In experiments on PdP2 (C2/c), the band gap is 0.65 eV. PdP₂ (palladium diphosphide) (C2/c, #15) was studied in DFT-PBEsol, where its theoretical energy band gap equals 0.20 eV.
Within GFN1-xTB (tight binding), ordered Ga₀.₇₅Al₀.₂₅As (P3m1, #156) (+1.5% [0001] uniaxial strain, lateral dimensions fixed) is found to have a lowest optical phonon frequency at Γ (imaginary shown as negative) of 39.71 cm^-1.
Within MACE-MPA-0 (machine-learned potential), GaYN₂ (P3m1, #156) is found to have a G_VRH of 35.28 GPa, a modulus of elasticity (Hill average) of 94.29 GPa, a C11 of 136.8 GPa, a C12 of 70.27 GPa, a C13 of 77.99 GPa and a C33 of 139.6 GPa.
As measured, unstrained Ge (4-layer polytype, P63/mmc) has a highest zone-centre phonon of 299 cm⁻¹ (powder, Raman). Within Tersoff (force field), hexagonal-diamond Ge (P63/mmc) (+2.4% biaxial strain in the (0001) plane) (remark: without LO-TO splitting) is found to have a maximum zone-center phonon frequency (no LO-TO splitting) of 322 cm^-1.